First-principles data

compound; space group; case; theory; result; observed
trigonal BaSi2; -; -; DFT (r2SCAN); "lattice constant a 4.057 Å; lattice constant c 5.375 Å; density 4.194 g/cm³; mean distance to the nearest neighbour 2.732 Å; shortest distance from Ba to its first shell of neighbours 3.314 Å; longest distance from Ba to its first shell of neighbours 3.314 Å"; a = 4.047, c = 5.33 Å (high-pressure form, EuGe2 type, X-ray diffraction), density = 4.26 g/cm³ (high-pressure form, EuGe2 type)
V6Pd2CuAu; #38; -; DFT (r2SCAN); "lattice constant a 4.268 Å; lattice constant b 4.272 Å; lattice constant c 15.17 Å; density 9.357 g/cm³; mean distance to the nearest neighbour 2.571 Å; shortest distance from Cu to its first shell of neighbours 2.642 Å"; -
M'-YTaO4; P2/c; -1% biaxial strain in the (010) plane; DFT (r2SCAN); "lattice constant a 5.064 Å; lattice constant b 5.513 Å; lattice constant c 5.252 Å; density 7.610 g/cm³; mean distance to the nearest neighbour 1.967 Å; shortest distance from Ta to its first shell of neighbours 1.864 Å"; YTaO4 (M' monoclinic, P2/c): a = 5.295, b = 5.46, c = 5.108 Å (300 K, P2/a setting, powder XRD, on the paper's own axes), density = 7.55 g/cm³ (lightly doped phosphor)
B20 PtAl; P213; -1.6% biaxial strain in the (111) plane; DFT (r2SCAN); "lattice constant a 4.853 Å; density 12.92 g/cm³; mean distance to the nearest neighbour 2.577 Å; shortest distance from Al to its first shell of neighbours 2.574 Å; longest distance from Al to its first shell of neighbours 2.660 Å; strain normal to the (111) plane 1.593 %"; "unstrained PtAl (FeSi type (B20), P213): a = 4.864 Å; unstrained PtAl (P213): density = 12.8 g/cm³ (X-ray)"
CaMg2S3; #71; -; DFT (PBEsol); "lattice constant a 3.758 Å; lattice constant b 5.398 Å; lattice constant c 11.29 Å; density 2.681 g/cm³; mean distance to the nearest neighbour 2.604 Å"; -
Cd3Hg2Zn2Te7; R3m; -; DFT (r2SCAN); "lattice constant a 4.548 Å; lattice constant c 78.28 Å; density 6.262 g/cm³; mean distance to the nearest neighbour 2.763 Å"; -
TiSiC2; #156; -2% [0001] uniaxial strain; hybrid DFT (HSE06); "lattice constant a 3.246 Å; lattice constant c 5.003 Å; density 3.637 g/cm³; mean distance to the nearest neighbour 1.906 Å; shortest distance from Ti to its first shell of neighbours 1.956 Å; longest distance from Ti to its first shell of neighbours 2.092 Å"; -
MoPt2Cu; #123; -; DFT (r2SCAN); "lattice constant a 2.757 Å; lattice constant c 7.512 Å; density 15.98 g/cm³; mean distance to the nearest neighbour 2.689 Å"; -
Cu2SiSe3; #44; -; DFT (r2SCAN); "lattice constant a 3.888 Å; lattice constant b 11.55 Å; lattice constant c 5.535 Å; density 5.239 g/cm³; mean distance to the nearest neighbour 2.327 Å"; Cu2SiSe3 (β, monoclinic, Cc): density = 5.237 g/cm³ (X-ray density)
RhNiCu2; #25; -; DFT (r2SCAN); "lattice constant a 2.603 Å; lattice constant b 3.555 Å; lattice constant c 5.171 Å; density 10.02 g/cm³; mean distance to the nearest neighbour 2.521 Å; mean distance from Rh to its 12 nearest neighbours 2.577 Å"; -
SrSnO3; #12; -; hybrid DFT (HSE06); "lattice constant a 11.33 Å; lattice constant b 3.913 Å; lattice constant c 6.740 Å; density 5.687 g/cm³; mean distance to the nearest neighbour 2.103 Å; β of the conventional cell 96.47 °"; SrSnO3 (perovskite, Pnma): density = 6.434 g/cm³ (from unit-cell volume)
InSb2O4Br; #123; -; DFT (r2SCAN); "lattice constant a 3.737 Å; lattice constant c 9.077 Å; density 6.581 g/cm³; mean distance to the nearest neighbour 2.325 Å"; -